We ran DFT (r2SCAN) on Sr2IrO4 (P4/mmm) ((100) biaxial strain, ε = -3%) and found that its volume is 16 Å³/atom. Experiment gives unstrained Sr2IrO4 (I41/acd) a volume of 13.89 Å³/atom (diffraction).
When LiGaMn2O6 (R3) (spins ferromagnetic) is calculated with DFT-PBEsol, the volume is 9 Å³/atom.
We ran DFT-PBEsol on NbMo3CN3 (P3m1) ((0001) biaxial strain, ε = +0.8%) and found that its volume is 10 Å³/atom.
When V11Co (Immm) (+2.4% uniaxial strain along [001]) is calculated with DFT (r2SCAN), the volume is 13 Å³/atom.
We ran DFT (LDA) on Hf8Si (I4/mmm) and found that its volume is 20 Å³/atom.
When CdHgS2 (P4/mmm) is calculated with DFT-PBEsol, the volume is 20 Å³/atom.
When Cu4AlInS6 (Cm) (uniaxial strain ε = +1% along [001]) is calculated with hybrid DFT (HSE06), the volume is 19 Å³/atom.
We ran rev-vdW-DF2 on In3B3N4P2 (Amm2) and found that its volume is 16 Å³/atom.
When LaCu2As2 (P-3m1) is calculated with DFT (r2SCAN), the volume is 20 Å³/atom.
We ran r²SCAN-L on Hg2Be2SeTe3 (P3m1) ((10-10) biaxial strain, ε = +1.6%) and found that its volume is 28 Å³/atom.
We ran DFT (r2SCAN) on LuMg2La (Fm-3m) and found that its volume is 29 Å³/atom.
When PrAg2Ga2 (I4/mmm) is calculated with PET-OMat-S (machine-learned potential), the volume is 21 Å³/atom.